Calculated properties

r²SCAN predicts that CaCu5-type YbNi5 has a V/N of 13 Å³/atom. As measured, YbNi5 (P6/mmm) has a volume of 13.44 Å³/atom (diffraction). r²SCAN predicts that tetragonal Mg2PdAg (P4/mmm, no. 123) has a V/N of 17 Å³/atom. r2SCANh predicts that Mg3SbN (Pm-3m) has a V/N of 16 Å³/atom. r²SCAN gives orthorhombic Ta3GaC (Cmcm, no. 63) a V/N of 15 Å³/atom.